Calculated properties

Ga3CuK2Se6 in C2/c; AM05; theoretical direct gap E_g^dir 1.22 eV
antifluorite potassium sulfide; HSE06; unit-cell edge length a 7.417 Å [measured: a = 7.39 Å (fluorite, X-ray diffraction)]
HoPO4 (holmium phosphate) in I41/amd; HSE06+D3; cell volume per atom 11.6 Å³ per atom [measured: volume = 11.86 Å³/atom (diffraction)]
wurtzite BeO in P63mc; HSEsol; elastic stiffness constant C33 512 GPa; elastic stiffness constant C44 150 GPa; elastic stiffness constant C66 169 GPa [measured: C33 = 494 GPa (bromellite, 298 K), C44 = 148 GPa (bromellite), C66 = 152 GPa (single crystal)]
pyrochlore lanthanum hafnate in Fd-3m; LDA (remark: the highest polar mode's); ω_TO(Γ) 505 cm^-1
AlMnCu2 Heusler alloy; RPBE; unit-cell edge length a 5.999 Å [measured: a = 5.949 Å (L21, 298 K)]
delafossite CuInO2 in R-3m; B3LYP (remark: without LO-TO splitting); ω_max(Γ) 655 cm^-1 [measured: highest zone-centre phonon = 678 cm⁻¹ (3-layer polytype, powder, Raman)]
L21 GaTiNi2; optB88-vdW; cell volume per atom 12.7 Å³ per atom [measured: volume = 12.71 Å³/atom (diffraction)]
Ba3Cr2O8 in R-3m; r²SCANh; cell volume per atom 15.6 Å³ per atom [measured: volume = 15.74 Å³/atom (diffraction)]
wolframite-type magnesium tungstate, on the r2SCAN structure; HSE06; theoretical energy band gap 4.87 eV [measured: optical gap = 4.17 eV (at an unstated temperature, by ultraviolet–visible spectroscopy, on a sample made by solid-state reaction)]
vacancy-ordered double perovskite cesium hexabromostannate; AM05; unit-cell edge length a 11.168 Å [measured: a = 10.77 Å (K2PtCl6 type)]
Mn2Al3Si3O11(OH)3 in P21/m; PBE; local spin moment on Mn 4.18 μ_B
Heusler GaVCo2; r²SCAN+rVV10; unit-cell edge length a 5.701 Å [measured: a = 5.786 Å (L2_1)]
roquesite (copper indium sulfide), on the r2SCAN structure; CAM-B3LYP; theoretical energy band gap 3.80 eV [measured: band gap = 1.39 eV (powder, diffuse reflectance)]
Ga2Sn2S5 in Pna21; BLYP; unit-cell edge length a 13.232 Å; lattice constant b 6.683 Å; lattice parameter c 11.324 Å [measured: a = 12.41, b = 6.22, c = 10.88 Å (diffraction, on the paper's own axes)]
FeSi2 in Cmce; HSEsol; unit-cell edge length a 9.717 Å; lattice constant b 7.612 Å; lattice parameter c 7.680 Å [measured: a = 9.863, b = 7.791, c = 7.833 Å (diffraction, on the paper's own axes)]
L12 Rh3Th; HSE06; cell volume per atom 17.0 Å³ per atom [measured: volume = 17.73 Å³/atom (diffraction)]
SnIrZr in P-62c; revPBE+D3; cell volume per atom 18.6 Å³ per atom [measured: SnIrZr (P-62m): volume = 18.88 Å³/atom (diffraction)]
NiNb2O6 in Pbcn; AM05; cell volume per atom 10.9 Å³ per atom [measured: volume = 11.16 Å³/atom (diffraction)]
LiN3 in C2/m; HSE06; K_0 35 GPa [measured: bulk modulus = 19.1 GPa (equation of state)]
InBa2SbSe5 in Cmc21; LDA; ΔE_f -1.21 eV atom⁻¹
HgCl2 (mercuric chloride) in Pnma; LAK; unit-cell edge length a 12.820 Å; lattice constant b 6.003 Å; lattice parameter c 4.383 Å [measured: a = 12.776, b = 5.986, c = 4.333 Å (on the paper's own axes)]
cubic barium fluoride; r²SCANh (remark: of the electrons alone, at long wavelengths); optical index n 1.49; optical anisotropy Δn 0.000 [measured: refractive index = 1.47 (transparent region)]
orthorhombic cesium lead bromide; PBE+D3; modulus of elasticity in shear (isotropic) 6.37 GPa; effective isotropic Young modulus Y 17.1 GPa; polycrystalline Poisson's ratio ν 0.344; elastic stiffness constant C11 28.1 GPa; elastic stiffness constant C12 12.6 GPa; elastic stiffness constant C13 17.2 GPa [measured: Young's modulus = 15.8 GPa]
L12 scandium trialuminide in Pm-3m; vdW-DF-cx; elastic stiffness constant C33 187 GPa; elastic stiffness constant C44 73.5 GPa; elastic stiffness constant C66 73.5 GPa
scheelite-type barium molybdate; r²SCAN+D3, under hydrostatic pressure; K_0 65 GPa [measured: bulk modulus = 56 GPa (scheelite, high-pressure synchrotron powder X-ray diffraction)]
Ca10Ge16B6O51 in Pba2; vdW-DF-cx; unit-cell edge length a 15.117 Å; lattice constant b 26.371 Å; lattice parameter c 4.729 Å
In2Zn3S6 in P3m1; r²SCANh; theoretical energy band gap 0.77 eV [measured: optical gap = 2.74 eV (extrapolated as for an indirect gap, at room temperature, by diffuse reflectance, on a powder)]
Ruddlesden-Popper Zr2Ba3S7 in P42/mnm; r²SCANh; theoretical energy band gap 1.65 eV [measured: band gap = 1.28 eV (single crystal, 295 K, photoluminescence peak)]
SnAg2BaS4 in I222, on the r2SCAN structure; r²SCAN0; theoretical direct gap E_g^dir 2.83 eV
Gd2Ba3P4S16 in Pbcn; B3LYP; theoretical energy band gap 3.84 eV
fluorite cadmium fluoride in Fm-3m; HSEsol; cell volume per atom 12.7 Å³ per atom [measured: volume = 13.03 Å³/atom (diffraction)]